DFT results

BiCdSe2Br (space group Pnma)
functional: r2SCAN+rVV10
volume: 27 Å³ per atom
measured: volume = 27.14 Å³/atom (293 K, diffraction)

FeIn31Te16S32 (space group Cm)
functional: DFT-HSE06
calculated band gap: 2.1 eV

Ba2IrO5 (space group Pnma)
functional: DFT-r2SCAN
volume: 15 Å³ per atom

NdSmTe3(101) (space group Pnma)
functional: r2SCAN+rVV10
surface energy: 0.7 J/m²